We ran SCAN on hexagonal As₂CuPdSr₂ in P6̄m2 and found that its average DOS within approximately ±0.2 eV of the Fermi level is 0.218 states/eV per atom.

When orthorhombic Se₄Sn₃Zn in Amm2 (in the unit cell of Cd₃ZnSe₄) is calculated with DFT (r2SCAN), the computed bandgap is 0.00 eV.

When SrCaO2 in I41/amd is calculated with vdW-DF-C09, the formation energy is -3.31 eV atom⁻¹.

We ran DFT (PBEsol) on tetragonal AuCu₅In₂ in I4/mmm and found that its K0 is 135 GPa.

When monoclinic O₆Pb₂SbY in C2/m is calculated with DFT (PBEsol), the average volume per atom is 14.2 A^3/atom. Measurements on O6Pb2SbY (C2/c) find a volume of 14.33 Å³/atom (300 K, diffraction).

When 3R-GaSe is calculated with rev-vdW-DF2, the average volume per atom is 24.9 A^3/atom. In experiments on GaSe (P63/mmc), the volume is 24.13 Å³/atom (diffraction).

When Mo2P3 in P-6m2 is calculated with mBEEF, the formation energy is -0.49 eV atom⁻¹.

We ran DFT (r2SCAN) on NTi₂Zn MAX phase and found that its lowest optical phonon frequency at Γ (imaginary shown as negative) is 85.36 cm-1.

When monoclinic Br₄I₂MgTh in C2/m is calculated with r2SCAN+rVV10 (remark: doubtful), the electron effective mass is 4.16 m₀.

When rhombohedral C₃Ga₄ in R3̄m (-0.8% equibiaxial strain in (0001)) is calculated with PET-OMat-S (machine-learned potential), the average volume per atom is 12.5 A^3/atom.

When Ir2RhCu in I-4m2 is calculated with DFT-LDA, the average DOS within approximately ±0.2 eV of the Fermi level is 0.984 states/eV per atom and the mean magnitude of the group velocity on the Fermi surface is 3.802 10⁵ m/s.

We ran hybrid DFT (HSE06) on AgGaSiSe4 in I-4 and found that its formation energy is -0.55 eV atom⁻¹.

We ran r2SCAN+D3(BJ) on triclinic BrClN in P1̄ (remark: doubtful) and found that its directionally averaged hole effective mass (harmonic mean) is 1.708 m₀.

When monoclinic BiO₄Ta in P2/c is calculated with DFT (PBEsol), the formation energy is -2.27 eV atom⁻¹.

We ran DFT (PBEsol) on orthorhombic MnPd in Cmmm (remark: not the ground state) and found that its average volume per atom is 14.3 A^3/atom. In experiments on MnPd (P4/mmm), the volume is 14.84 Å³/atom (diffraction).

We ran DFT-LDA on rhombohedral As₂CdSn₂ in R3̄m (remark: without LO-TO splitting) and found that its maximum zone-center phonon frequency (no LO-TO splitting) is 180 cm-1.

When MoAs2 in C2/m (+1.6% biaxial strain in the (001) plane) is calculated with DFT (r2SCAN), the lattice constant a is 9.214 Å, the unit-cell edge length b is 3.379 Å, the unit-cell edge length c is 7.699 Å, the calculated density is 7.849 g/cm^3, the mean distance to the closest neighbouring atom is 2.570 Å and the shortest As nearest-neighbour distance is 2.480 Å. Experiment gives MoAs2 (C2/m) a = 9.064, b = 3.295, c = 7.715 Å (on the paper's own axes).

When monoclinic O₄Ru in C2/c (under 6 GPa) is calculated with r2SCAN+D3(BJ), the average volume per atom is 12.1 A^3/atom.

When tetragonal Cu₆ScZr in P4/mmm is calculated with DFT (PBEsol), the formation energy is 0.05 eV atom⁻¹.

We ran PBEsol+D3 on MgHgZn2Te4 in P-4m2 and found that its lowest optical phonon frequency at Γ (imaginary shown as negative) is 19.96 cm-1.

When Nb2Ta2CN3 in P3m1 (on the lattice of Nb2Mo2CN3) is calculated with DFT (r2SCAN), the mean distance to the closest neighbouring atom is 2.195 Å and the mean bond length between the Ta site and its 6 nearest neighbours is 2.190 Å.

When monoclinic HgNa₂SSe₃Sn in Cm is calculated with v2-sregTM, the electron effective mass is 0.18 m₀.

We ran DFT (PBEsol) on tetragonal MoNiPt₂ in P4/mmm (remark: doubtful: differences from other cells or methods may come from unequal k-meshes, smearings or other settings) and found that its lowest optical phonon frequency at Γ (imaginary shown as negative) is 96.52 cm-1.

We ran DFT (PBEsol) on tetragonal AlTa₂Zn in I4/mmm (remark: without LO-TO splitting) and found that its maximum zone-center phonon frequency (no LO-TO splitting) is 320 cm-1.